Compound  Symmetry  System  experiment  Functional  Result
trigonal Pb3Sn3S2Se4  P-3m1, trigonal  -  -  PET-OMat-S (machine-learned potential)  C44 39.36 GPa; Poisson's ratio (Voigt–Reuss–Hill average) 0.286; longitudinal wave velocity of the polycrystalline aggregate 3.430 km/s; aggregate shear-wave velocity V_S 1.877 km/s; θ_D^el 205.4 K
indium nitride InN  -  +3.38% shear, axes [1-100] and [11-20]  unstrained InN (P63mc): band gap 0.7 eV (300 K, direct)  B3LYP  calculated energy band gap 0.88 eV
hexagonal manganese germanide Mn2Ge  P63/mmc, hexagonal  uniaxial strain ε = -3% along [0001]  -  WC  D(E) averaged from about 0.2 eV below to about 0.2 eV above E_F 0.985 states/eV per atom; spin polarization around the Fermi energy -11.33 %; max. atomic spin moment m_s 1.835 μB
trigonal Ga6P3AsSb2  P3m1, trigonal  -  -  PBEsol  formation energy per atom -0.23 eV/atom
Ni3Sn-type Ti3In  -  -  -  PET-OMat-S (machine-learned potential)  average volume per atom 18.2 A^3/atom
monoclinic mercury indium arsenide HgInAs  C2/m, monoclinic  in the unit cell of HgInSb  -  PBEsol  D(E) averaged from about 0.2 eV below to about 0.2 eV above E_F 0.445 states/eV per atom
rhombohedral indium aluminum gallium selenide In2AlGaSe6  R3m, rhombohedral  uniaxial strain ε = +0.75% along [11-20]  -  r²SCAN+D3(BJ)  unit-cell edge length a 3.918 angstrom; unit-cell edge length c 57.26 angstrom; crystallographic density D_x 5.212 g cm⁻³; ⟨d_NN⟩ 2.487 angstrom; minimum first-shell coordination distance d_min of Ga 2.341 angstrom; longest Ga–neighbour distance in the first coordination sphere 2.495 angstrom
Ir4In3Pb3  P2/m  -  -  HSE06  D(E) averaged from about 0.2 eV below to about 0.2 eV above E_F 0.316 states/eV per atom
Nb2WSi3C6  P3m1  +1% uniaxial strain along [1-100]  -  PET-OMAD-S (machine-learned potential)  average volume per atom 12.0 A^3/atom
cubic CaSiCl6  Fm-3m, cubic  -  -  HSE06  crystallographic density D_x 1.925 g cm⁻³; ⟨d_NN⟩ 2.274 angstrom; unit-cell edge length a 9.896 angstrom; Ca-site bond length averaged over the 6 nearest neighbours 2.741 angstrom
hexagonal Sr-Au-Ni compound SrAu3Ni2  P6/mmm, hexagonal  -  -  AM05  average volume per atom 17.9 A^3/atom
orthorhombic Ti-Ta-Co compound TiTaCo  Fmmm, orthorhombic  +4.5% biaxial strain parallel to (010)  -  PBEsol  average volume per atom 15.2 A^3/atom
rhombohedral Tl3AsSe3  R3m, rhombohedral  uniaxial strain ε = +2.25% along [1-100]  unstrained Tl3AsSe3 (R3m): volume 28.50 Å³/atom (diffraction)  PBEsol  average volume per atom 27.9 A^3/atom
BaSrScTiO6  F-43m  -  -  MS-B86bl  D(E) averaged from about 0.2 eV below to about 0.2 eV above E_F 0.590 states/eV per atom
monoclinic hafnium zirconium tin sulfide HfZrSn2S8  P2/m, monoclinic  -  -  HSE06+D3  calculated energy band gap 1.07 eV
orthorhombic CuAsSe  Pbcn, orthorhombic  -  -  PET-OMat-S (machine-learned potential)  formation energy per atom -0.12 eV/atom